Computed values

r²SCAN+rVV10 run on CaAl₃ (10-10) [P6₃/mmc, no. 194] finished: surface energy per unit area = 0.9 J/m2
DFT-r2SCAN run on Pb2RhTaO6 [Fm-3m] finished: total magnetic moment per atom = 0.0 μ_B/atom
DFT-r2SCAN run on Pd₂AuGe [Pnma, no. 62] finished: G-modulus = 24.1 GPa, elastic modulus = 68.2 GPa
r²SCAN+rVV10 run on Ba₂HoInSe₅ [Cmc2₁, no. 36] finished: crystal density = 5.90 g/cm3, signed distance to the hull of all other phases (positive above) = -8 meV per atom
r²SCAN+rVV10 run on indium(II) selenide [P-3m1, no. 164] finished: crystal density = 5.47 g/cm3, signed distance to the hull of all other phases (positive above) = -37 meV per atom, crystal binding energy relative to isolated atoms = 3.32 eV atom⁻¹ [experimental value: InSe (phase not stated): density = 5.55 g/cm³]
r²SCAN+rVV10 run on CsInS₂ [C2, no. 5] finished: computed E_gap = 2.5 eV
r²SCAN0 run on Sr₁₅Cu(O₂)₁₆ [C2/m, no. 12] finished: enthalpy of formation = -1.9 eV atom⁻¹
DFT-r2SCAN run on γ-lithium aluminium oxide finished: volume = 10 A^3/atom [experimental value: volume = 10.52 Å³/atom (diffraction)]
DFT-r2SCAN run on Ba₃YCu₄O₈ [P4/mmm, no. 123] (remark: the magnetic order is undecided) finished: maximum local magnetic moment = 0.48 Bohr magnetons, Js = 0.01 T, Fermi-level spin polarization magnitude = 82 %, magnetic energy difference ΔE = E_other − EFM (lowest-energy other order) = -53 meV per magnetic atom
DFT-r2SCAN run on Li₂MgGeSe₄ [I-4, no. 82] finished: total magnetic moment per atom = 0.0 μ_B/atom
DFT-r2SCAN run on Hf₃Pb₂CN (001) [P2₁/m, no. 11] finished: vacuum work function = 4.6 eV
NEVPT2 run on Rb₂NaSc₇Al₈F₄₈ [R-3m, no. 166] finished: vertical excitation energy to the ⁴T2 state of Cr(III) = 1.72 eV, Cr(III) ⁴T1(F) vertical excitation energy = 2.68 eV
DFT-r2SCAN run on Os₂Ga₅Si (201) [C2/m, no. 12] finished: vacuum work function = 4.4 eV
DFT-HSE06 run on La₄CuAl₃O₁₂ [R-3, no. 148] finished: computed E_gap = 2.5 eV
B3LYP run on Zn8Be8Ge15OsN32 [P-4] finished: computed band gap including spin-orbit coupling = 2.17 eV, crystal density = 5.70 g/cm3, signed distance to the hull of all other phases (positive above) = 91 meV per atom
DFT-r2SCAN run on Ba8Nb8C7N8 [P-4m2] finished: enthalpy of formation = -0.8 eV atom⁻¹
DFT-r2SCAN run on Li₂Ba₄Si₄O₁₂Te [I-42m, no. 121] finished: total magnetic moment per atom = 0.0 μ_B/atom
DFT-r2SCAN run on MgTi₂N₃ [Immm, no. 71] finished: G-modulus = 196 GPa, elastic modulus = 466 GPa
DFT-r2SCAN run on MgCu4Sn-type LuMgNi₄ (111) (remark: on the second side of (111), with the saddle 0.90 eV below the gas) finished: r2SCAN NH₃(g) dissociative chemisorption barrier = 0.00 eV
r²SCAN+rVV10 run on Al7Cr3Te14 [R-3], (0001) surface finished: surface energy per unit area = 0.1 J/m2
DFT-r2SCAN run on Ni₂GeSb [P-6m2, no. 187] finished: crystal density = 8.38 g/cm3, signed distance to the hull of all other phases (positive above) = 37 meV per atom, crystal binding energy relative to isolated atoms = 4.16 eV atom⁻¹, total density of states (TDOS) at EF = 0.54 per eV per atom
DFT-PBEsol run on Pd3Pb [Pm-3m] finished: G-modulus = 55 GPa, elastic modulus = 147 GPa
DFT-r2SCAN run on La₁₆CuIr₇O₄₈ [P-1, no. 2] finished: crystal density = 6.96 g/cm3, signed distance to the hull of all other phases (positive above) = 31 meV per atom, crystal binding energy relative to isolated atoms = 5.94 eV atom⁻¹
r²SCAN+rVV10 run on RbNi₆In₄ [P-3m1, no. 164] finished: bulk elastic modulus = 48 GPa
DFT-r2SCAN run on Na₃SbO [P1, no. 1] finished: volume = 22 A^3/atom
DFT-r2SCAN run on Mg₂MoN₃ [C2/m, no. 12], H in an interstitial position (remark: may include the filling of a band) finished: Eb of one added H atom = -0.41 eV
r²SCAN+rVV10 run on AgHf₂Te₄ [P2/m, no. 10] finished: enthalpy of formation = -0.7 eV atom⁻¹
DFT-HSE06 run on Ti₈Ge₁₆O₄₇Se [P1, no. 1] finished: computed E_gap = 3.2 eV
G0W0 with the Bethe-Salpeter equation (from r²SCAN) run on magnesium antimonate [P321, no. 150] (remark: estimated for the indirect exciton, with the direct one at 4.54 eV) finished: computed optical gap E_opt from G_0W_0 plus the Bethe-Salpeter equation = 4.46 eV [experimental value: MgSb2O6 (P42/mnm): band gap = 4.05 eV (powder, UV-vis diffuse reflectance)]
DFT-r2SCAN run on Cu₆MgO₈ [Fm-3m, no. 225] finished: G-modulus = 40 GPa, elastic modulus = 109 GPa
DFT-r2SCAN run on V5B12 [R-3m], (01-15) surface finished: surface energy per unit area = 3.0 J/m2
DFT-r2SCAN run on ReOs₃Ir₃ [Pbcm, no. 57] finished: G-modulus = 228 GPa, elastic modulus = 576 GPa